tetragonal ordered Hf0.5Zr0.5N (P4/mmm) by LDA → mean density of states in a window of roughly ±0.2 eV centred on EF 0.318 states/eV per atom, Fermi-surface average of vF 9.890 10⁵ m/s
trigonal Ge2Y2Te5 (P-3m1), -1.5% uniaxial strain along [1-100], other dimensions held by rev-vdW-DF2 → average nearest-neighbor distance 2.974 Å, d_min(Y–first shell) 2.956 Å, d_max from Y to its first coordination shell 3.205 Å
Ca3Al2N4 (C2/c), +2% uniaxial strain along [001] by HSE06@PBE → calculated energy gap 4.08 eV
trigonal AgCu2Au (P3m1) by MACE-MPA-0 (machine-learned potential) (remark: without LO-TO splitting) → highest-frequency Γ mode without LO–TO splitting 213 cm^-1
monoclinic ordered Sn0.375Ge0.625 (Pm), +1% biaxial strain in the (001) plane, other dimensions held by PBE → mean density of states in a window of roughly ±0.2 eV centred on EF 0.114 states/eV per atom
tetragonal LiMg6InO8 (P4/mmm) by MACE-MPA-0 (machine-learned potential) → bulk modulus K 148 GPa
SnS, sheet, -0.75% biaxial strain in its plane by r²SCAN (remark: doubtful: it relaxed to a cell whose proportions differ from the given one's by over 8%) → ionization potential 4.99 eV
hexagonal ordered W0.5Mo0.5Rh3 (P-6m2) by PBEsol → cell volume per atom 13.9 Å3/atom
orthorhombic HfSi3C2Ge2 (Pmm2) by PBEsol → density 5.676 g cm⁻³, average nearest-neighbor distance 2.047 Å, unit-cell parameter a 3.114 Å, length of lattice vector b 3.467 Å, c 11.71 Å, mean distance between the hafnium site and the 2 closest atoms 2.147 Å
monoclinic Pb5CdTe6 (C2/m), +1.5% uniaxial strain along [010] by PBE → d_max from Cd to its first coordination shell 3.141 Å, average lateral strain -0.466 %
cubic NaMg4Sc (F-43m), +2.4% uniaxial strain along [111] by SevenNet-0 (machine-learned potential) → strain energy per atom 1.633 meV/atom, stress along the uniaxial loading direction (positive for tension) 0.853 GPa
trigonal Na2AgI3 (P-3m1) by HSE06@PBE → calculated lowest direct band-gap energy E_dir 3.563 eV
HfTe5 (Cmcm), +2% biaxial strain in the (010) plane by PBE+D3(BJ) → unit-cell parameter a 4.035 Å, length of lattice vector b 14.18 Å, c 13.76 Å, density 6.891 g cm⁻³, average nearest-neighbor distance 2.894 Å, d_min(Te–first shell) 2.779 Å [lab value: HfTe5 (Cmcm): a = 3.974, b = 14.492, c = 13.73 Å (diffraction, on the paper's own axes); unstrained HfTe5 (Cmcm): density 6.858 g/cm³ (X-ray lattice constants)]
tetragonal Sn2FeNbO6 (P4/mmm) by MACE-MPA-0 (machine-learned potential) (remark: without LO-TO splitting) → highest-frequency Γ mode without LO–TO splitting 624 cm^-1
monoclinic CuZn3O4 (Pm) by MACE-MPA-0 (machine-learned potential) → softest optical mode frequency at q = 0 (negative if unstable) 73.17 cm^-1
SnBiSbS4, free-standing 2D crystal by revPBE (remark: doubtful) → ionization potential 5.80 eV
tetragonal Ni4Nb4Ge7 (I4/mmm) by PBE → net magnetization 0.00 μB/atom
rhombohedral ordered Sc0.5In0.5N (R-3m) by PBEsol → density 6.561 g cm⁻³, average nearest-neighbor distance 2.264 Å
pyrochlore indium germanate by MACE-MPA-0+D3(BJ) (machine-learned potential) → cell volume per atom 10.7 Å3/atom [lab value: In2Ge2O7 (C2/m): volume 12.54 Å³/atom (diffraction)]
rhombohedral NiAgAl2 (R3m), -1.5% biaxial strain in the (0001) plane by PBE → calculated energy gap 0.00 eV
tetragonal Ba2GaTaO6 (P4/mmm) by MACE-MPA-0 (machine-learned potential) (remark: without LO-TO splitting) → highest-frequency Γ mode without LO–TO splitting 675 cm^-1
orthorhombic Hf3SnO8 (Amm2), on the lattice of Hf3TiO8 by PBEsol → average nearest-neighbor distance 2.031 Å, mean distance between the tin site and the 4 closest atoms 2.034 Å
monoclinic Sc5AlN6 (C2/m), -1% biaxial strain in the (001) plane by PBE → strain energy per atom 3.498 meV/atom, mean in-plane normal stress in the tension-positive convention -4.730 GPa
SnSiO4 (P21212) by HSE06@PBE → calculated energy gap 4.35 eV
wurtzite AlN (P63mc) by CHGNet 0.3.0+D3(BJ) (machine-learned potential) → cell volume per atom 10.4 Å3/atom [lab value: volume 10.43 Å³/atom (diffraction)]
trigonal ordered Cd0.5Zn0.5S0.75Se0.25 (P3m1) by MACE-MPA-0 (machine-learned potential) → cell volume per atom 24.1 Å3/atom
arsenic tritelluride, free-standing 2D crystal by HSE06@PBE → ionization potential 4.95 eV
tetragonal ordered In0.25Ga0.25Al0.5N (P-42m) by PET-OMat-S+D3(BJ) (machine-learned potential) → cell volume per atom 11.9 Å3/atom
gray antimony (Sb), +2% biaxial strain in the (0001) plane by PBEsol → cell volume per atom 30.5 Å3/atom [lab value: unstrained Sb (R-3m): volume 29.99 Å³/atom (78 K, diffraction)]
HfZrW2N4O4 (Cm) by PET-OMat-S (machine-learned potential) → cell volume per atom 14.2 Å3/atom
rhombohedral lithium scandium tetrafluoride (R-3m), +4.5% shear strain between [0001] and [1-100] by PBEsol → calculated lowest direct band-gap energy E_dir 5.931 eV
trigonal Mn2FeSSe2 (P3m1) by PBEsol → ΔEf -0.25 eV per atom